Q: What does r2SCAN give for cubic Sc₃Sn in #221?
A: The volume is 22.9 Å³ per atom.

Task: estimate the HSE06 result for rhombohedral AlB₂LuO₆ in #148 ((0001) in-plane biaxial strain of +2.4%, no out-of-plane cell relaxation).
Answer: avg. NN distance r_NN 1.535 angstrom, d_min(B–first shell) 1.386 angstrom and maximum first-shell bond length around boron 1.386 angstrom

Task: estimate the LDA result for a sheet of BiOF (remark: doubtful: it includes the strain energy of another functional's geometry).
Answer: enthalpy of formation -1.98 eV per atom

Q: What does MACE-MPA-0 (machine-learned potential) give for Hf3TiP4 in P3m1?
A: The enthalpy of formation is -1.25 eV per atom.

Q: What does PBEsol give for tetragonal As₂Cd₆Sr in #123 (pressurized to 3 GPa) (remark: doubtful)?
A: The N(E) within ~0.2 eV of E_F is 0.371 states/eV per atom.

Task: estimate the HSE06 result for orthorhombic AsSb₂SeY₄ in #65.
Answer: computed band gap E_g 0.00 eV

Task: estimate the PET-MAD-S 1.6 (machine-learned potential) result for triclinic GaGeIn₂Zn₂ in #1 (remark: doubtful; without LO-TO splitting).
Answer: highest optical phonon frequency at Γ 177 cm^-1

Q: What does WC give for HfTaO4 in P4/nmm?
A: The N(E) within ~0.4 eV of E_F is 0.667 states/eV per atom.

Task: estimate the SevenNet-0+D3(BJ) (machine-learned potential) result for trigonal Al₃F₄InS₄ in #156.
Answer: enthalpy of formation -1.78 eV per atom

Task: estimate the WC result for tetragonal Ag₄Ba₂PSn₃ in #115.
Answer: N(E) within ~0.2 eV of E_F 0.420 states/eV per atom

Q: What does r2SCAN give for orthorhombic As₂Mg in #64?
A: The volume is 21.6 Å³ per atom.

Q: What does HSE06 give for monoclinic SSnTe in #10 (remark: doubtful: it includes the strain energy of another functional's geometry)?
A: The enthalpy of formation is -0.22 eV per atom.

Task: estimate the r2SCAN result for rhombohedral Pb₅S₇SnZn in #160.
Answer: effective mass of electrons 0.29 m_e

Task: estimate the PET-OMat-S (machine-learned potential) result for orthorhombic Cu₅Rh in #38.
Answer: Debye temperature derived from elastic moduli 333.9 K

Task: estimate the MACE-MPA-0 (machine-learned potential) result for hexagonal CuNi₁₀Pd in #187.
Answer: volume 11.5 Å³ per atom

Q: What does PBEsol give for tetragonal Fe₂Ni₄PdPt in #123?
A: The net spin moment is 1.17 μ_B/atom.

Q: What does r2SCAN+D3(BJ) give for monoclinic Cl₅P in #14?
A: The average distance from the P site to its 6 nearest neighbors is 2.411 angstrom.

Q: What does HSE06 give for orthorhombic Nb₈Pd in #69?
A: The N(E) within ~0.2 eV of E_F is 0.759 states/eV per atom.

Q: What does HISS give for hexagonal SiSrZn in #187 (keeping the LaZnSi lattice)?
A: The computed band gap E_g is 0.00 eV.

Q: What does LDA give for cubic CdO in #221 (pressurized to 3 GPa)?
A: The volume is 11.3 Å³ per atom.
Measurements on CdO (Fm-3m) at ambient pressure find a volume of 12.95 Å³/atom (diffraction).

Task: estimate the PBEsol result for rhombohedral Cd₄Hg₃S₆Se in #160.
Answer: computed band gap E_g 0.00 eV

Task: estimate the r2SCAN result for anatase-type O₂Sn.
Answer: volume 13.7 Å³ per atom
Experiment gives O2Sn (P42/mnm) a volume of 11.92 Å³/atom (diffraction).

Q: What does PBEsol give for trigonal Ir₂Mo₃NiSi₃ in #156?
A: The C33 is 311.3 GPa, the C44 is 46.59 GPa, the Poisson's ratio (Hill) is 0.427, the polycrystalline longitudinal elastic wave velocity v_l is 5.065 km s⁻¹, the v_t (polycrystal) is 1.809 km s⁻¹ and the Debye temperature derived from elastic moduli is 244.3 K.

Task: estimate the r2SCAN result for Mg2Zn3O5 in Imm2 (-1.5% biaxial strain in the (001) plane).
Answer: volume 11.7 Å³ per atom